DFT results

We ran PBE+D3 on ZB indium monoarsenide (+2% axial strain along [001] at fixed cross-section) and found that its strain energy per atom is 1.228 meV atom⁻¹ and its uniaxial stress σ (positive in tension) is 1.464 GPa.
We ran PBEsol on Ru$_3$Pt (space group No. 187) (ε$_{biax}$ = -1.5% in the (0001) plane) and found that its mean atomic volume is 13 Å^3/atom.
When FeCo2Pd (space group C2/m) is calculated with PBEsol, the heat of formation is 0.2 eV/atom.
We ran MACE-MPA-0 (machine-learned potential) on Sr2TiPbO6 (space group P4/mmm) and found that its elastic tensor component C$_{44}$ is 60.86 GPa.
We ran SevenNet-0 (machine-learned potential) on Hf$_2$Zr$_2$NbN$_5$ (space group No. 160) and found that its heat of formation is -1.6 eV/atom.
We ran GW (G₀W₀@PBE) on SrHfS$_3$ (strontium hafnium sulfide) (space group No. 221) and found that its calculated band gap E$_g$ is 1.4 eV.
We ran HSE06 on a freestanding sheet of Sc$_2$Te$_3$ (scandium sesquitelluride) (+2% uniaxial strain along the shortest lattice vector, other dimensions fixed) and found that its calculated direct gap E$_g$,dir is 1.948 eV.
When CrNiTe$_2$ (space group No. 160) is calculated with PET-OMat-S (machine-learned potential), the elastic tensor component C$_{11}$ is 52.15 GPa, the elastic tensor component C$_{12}$ is 53.57 GPa, the elastic tensor component C$_{13}$ is 47.29 GPa, the elastic tensor component C$_{33}$ is 67.82 GPa and the elastic tensor component C$_{44}$ is -21.32 GPa.
When Pb2ZnS2Te (space group I4mm) (at 3 GPa) is calculated with PET-OMAD-S (machine-learned potential), the mean atomic volume is 26 Å^3/atom.
When Ga4Te2SeS (space group P3m1) is calculated with SevenNet-l3i5+D3(BJ) (machine-learned potential), the G$_{VRH}$ is 10.01 GPa, the Hill Young's modulus E$_H$ is 26.63 GPa, the elastic tensor component C$_{11}$ is 55.69 GPa, the elastic tensor component C$_{12}$ is 27.88 GPa, the elastic tensor component C$_{13}$ is 13.87 GPa and the elastic tensor component C$_{33}$ is 30.47 GPa.
We ran CHGNet 0.3.0 (machine-learned potential) on GaAl3N4 (space group P-43m) (at 8 GPa) and found that its lowest optical phonon frequency at Γ (imaginary shown as negative) is 216.7 cm-1.
When HfGeO4 (space group Cmmm) is calculated with PBE, the conduction-band effective mass is 0.32 mₑ.
When BN (boron nitride) (space group No. 187) ([11$\bar{2}$0] axis strained uniaxially by -1%) is calculated with HSE06@PBE, the calculated band gap E$_g$ is 5.7 eV. When unstrained BN (P-6m2) is measured, the optical gap is 6.04 eV (deep-UV cryogenic micro-photoluminescence of the exciton).
We ran HSE06@PBE on GaAl$_5$As$_6$ (space group No. 25) (ε$_{biax}$ = -1.5% in the (001) plane) and found that its calculated direct gap E$_g$,dir is 2.158 eV.
We ran rev-vdW-DF2 on Sn$_2$Ge$_2$SSe$_2$Te (space group No. 6) (at a pressure of 1.5 GPa) and found that its mean atomic volume is 25 Å^3/atom.
When ScVAs$_2$ (space group No. 166) is calculated with PET-OMat-S (machine-learned potential), the lowest optical phonon frequency at Γ (imaginary shown as negative) is 162.6 cm-1.
When Sr$_2$TiTaO$_6$ (space group No. 123) is calculated with PBEsol, the ρ is 6.647 g/cm^3, the average nearest-neighbor distance ⟨d$_{NN}$⟩ is 2.126 Å, the unit cell dimension a is 3.967 Å, the c is 7.940 Å and the average distance from the Ta site to its 6 nearest neighbors is 1.984 Å.
We ran PBE on LuZrPtAu3 (space group Cm) and found that its unit cell dimension a is 9.552 Å, its b-axis length is 3.598 Å, its c is 7.258 Å, its ρ is 15.10 g/cm^3, its average nearest-neighbor distance ⟨d$_{NN}$⟩ is 2.863 Å and its lattice parameter β (conventional cell) is 111.9 deg.
We ran PBEsol on Cs$_3$BiSbCl$_9$ (space group No. 156) (remark: doubtful: it includes the strain energy of another functional's geometry) and found that its heat of formation is -1.5 eV/atom.
We ran r²SCAN on YIn2AlO6 (space group R3) (+0.8% uniaxial strain along [0001]) and found that its unit cell dimension a is 5.377 Å, its c is 14.49 Å, its ρ is 6.060 g/cm^3, its average nearest-neighbor distance ⟨d$_{NN}$⟩ is 2.010 Å, its shortest In–X distance (X in the first shell) is 2.110 Å and its maximum first-shell bond length around indium is 2.304 Å.
When TiGe$_2$TaO$_6$ (space group No. 225) (at a pressure of 16 GPa) is calculated with PBE, the D(E) averaged from about 0.2 eV below to about 0.2 eV above E$_F$ is 0.403 states/eV per atom.
When SbTe (space group No. 225) is calculated with r²SCAN, the D(E) averaged from about 0.2 eV below to about 0.2 eV above E$_F$ is 0.608 states/eV per atom and the mean Fermi velocity ⟨v$_F$⟩ is 13.88 10⁵ m/s.
We ran PBEsol on Hf$_3$TiB$_4$ (space group No. 65) and found that its unit cell dimension a is 6.678 Å, its b-axis length is 9.455 Å, its c is 3.352 Å, its ρ is 9.833 g/cm^3, its average nearest-neighbor distance ⟨d$_{NN}$⟩ is 2.332 Å and its shortest Hf–X distance (X in the first shell) is 2.365 Å.
When Li4Co3NiO8 (space group R-3m) is calculated with PBEsol, the D(E) averaged from about 0.4 eV below to about 0.4 eV above E$_F$ is 0.224 states/eV per atom and the spin polarization near the Fermi level is 60.85 %.
When α-trilithium antimonide (at a pressure of 4.5 GPa) is calculated with PBEsol, the mean atomic volume is 17 Å^3/atom. In experiments on Li3Sb (P63/mmc) at ambient pressure, the volume is 19.88 Å³/atom (diffraction).
We ran PBEsol on Fe3PtNi8 (space group Pmmm) and found that its magnetic moment is 1.2 μB per atom.
When InTe (indium(II) telluride) (space group No. 187) (ε$_{biax}$ = +0.75% in the (0001) plane) is calculated with r²SCAN, the reciprocal of the direction-averaged inverse hole effective mass is 0.128 mₑ. Experimentally, unstrained InTe (tetragonal, I4/mcm) has a hole mass of 0.26 m_e.
When HfN (hafnium(III) nitride) (space group No. 194) (at a pressure of 15 GPa) is calculated with LDA (remark: doubtful), the mean Fermi velocity ⟨v$_F$⟩ is 5.220 10⁵ m/s.
We ran r²SCAN on cubic lead hafnium oxide (space group No. 221) (starting symmetry: Pmmm) and found that its heat of formation is -2.8 eV/atom.
When Na$_3$PS$_4$ (sodium tetrathiophosphate) (space group No. 217) is calculated with GW (G₀W₀@PBE), the calculated direct gap E$_g$,dir is 3.950 eV. As measured, Na3PS4 (P-421c) has a band gap of 4.05 eV (powder, UV-vis diffuse reflectance).
We ran r²SCAN on MgGaAlSe$_4$ (space group No. 82) (at a pressure of 2 GPa) and found that its change in cell volume is -4.659 %.
When rutile cobalt difluoride (-3.6% (001) biaxial strain, out-of-plane dimension fixed) is calculated with PBE+U, the maximum spin magnetic moment on a single atom is 2.790 μB. When unstrained CoF2 (P42/mnm) is measured, the ordered moment is 2.57 μB (for Co, at a low temperature).